{"formula": "Ti2Se3", "sg": "No. 167", "xc": "HSEsol", "remark": "doubtful", "calculated Eg^dir [eV]": 0.587}
{"formula": "Ga3NPSb", "sg": "No. 156", "case": "(11-20) facet, film thickness 5.6 Å", "xc": "HSE06", "calculated Eg^dir [eV]": 1.079}
{"formula": "Rb2KOCl", "sg": "Cmcm", "case": "(110) surface, 11.8 Å film", "xc": "optPBE-vdW", "calculated Eg^dir [eV]": 0.562}
{"formula": "InGaTe3", "sg": "C2", "case": "(100) surface, 19.1 Å film", "xc": "HISS+SOC", "remark": "doubtful: the cell's symmetry or starting geometry may have kept it from a lower structure", "calculated Eg^dir [eV]": 1.316}
{"formula": "In3Al2P2As3", "sg": "No. 44", "case": "(100) facet, film thickness 4.1 Å", "xc": "PBEsol", "calculated Eg^dir [eV]": 1.579}
{"formula": "SiS", "sg": "No. 36", "case": "sheet, 1-layer", "xc": "HSE06+D3", "calculated Eg^dir [eV]": 1.076}
{"formula": "Al5PAsSb3", "sg": "Imm2", "xc": "sX-LDA", "calculated Eg^dir [eV]": 1.258}
{"formula": "MgPb2Se3", "sg": "No. 164", "case": "(10-10) facet, film thickness 7.2 Å", "xc": "PBEsol", "calculated Eg^dir [eV]": 1.024}
{"formula": "Zr2SSe2Te", "sg": "No. 8", "case": "sheet, 1-layer", "xc": "HSE06+D3(BJ)", "calculated Eg^dir [eV]": 0.656}
{"formula": "Y2ScN3", "sg": "No. 164", "case": "(11-20) facet, film thickness 6.7 Å", "xc": "HSE06", "calculated Eg^dir [eV]": 1.916}
{"formula": "MgHfAs2", "sg": "R3m", "case": "(11-20) surface, 3.8 Å film", "xc": "HSE06", "calculated Eg^dir [eV]": 1.147}
{"formula": "SnGeO3", "sg": "No. 14", "case": "sheet, thickness of 2 layers", "xc": "r2SCAN+rVV10", "calculated Eg^dir [eV]": 2.474}
{"formula": "LiScSi2O6 pyroxene", "sg": "No. 15", "case": "(001) facet, film thickness 7.5 Å", "xc": "HISS", "calculated Eg^dir [eV]": 5.103}
{"formula": "KLi2As", "sg": "No. 59", "case": "(100) facet, film thickness 8.9 Å", "xc": "TASK", "calculated Eg^dir [eV]": 2.897}
{"formula": "Cs2PdH2", "sg": "No. 58", "case": "(001) facet, film thickness 8.1 Å", "xc": "PBEsol", "calculated Eg^dir [eV]": 1.752}
{"formula": "YWN3", "sg": "No. 40", "case": "(100) facet, film thickness 3.7 Å", "xc": "LDA", "calculated Eg^dir [eV]": 1.371}
{"formula": "ZrSnS4", "sg": "C2/m", "xc": "TASK", "calculated Eg^dir [eV]": 2.007}
{"formula": "In2Sb4Te9", "sg": "No. 8", "xc": "sX-LDA", "calculated Eg^dir [eV]": 0.612}
{"formula": "Ga3Al2SbN3As3", "sg": "P31m", "case": "(10-10) surface, 5.1 Å film", "xc": "HSEsol", "calculated Eg^dir [eV]": 1.021}
{"formula": "MgGa2Te4", "sg": "No. 121", "case": "(101) facet, film thickness 16.1 Å", "xc": "HSE06", "calculated Eg^dir [eV]": 1.781}
{"formula": "Ag2InBS4", "sg": "No. 82", "case": "(100) facet, film thickness 8.3 Å", "xc": "r2SCAN", "calculated Eg^dir [eV]": 1.628}
{"formula": "SrMg2As2", "sg": "P-3m1", "xc": "PBEsol", "calculated Eg^dir [eV]": 1.533}
{"formula": "Mg2HgZnTe4", "sg": "No. 156", "case": "(11-20) facet, film thickness 9.0 Å", "xc": "SG4", "calculated Eg^dir [eV]": 1.685}
{"formula": "SrCuSF", "sg": "No. 129", "case": "(100) facet, film thickness 17.5 Å", "experiment": "bulk SrCuSF (P4/nmm): band gap 3.1 eV", "xc": "HSE06", "calculated Eg^dir [eV]": 2.612}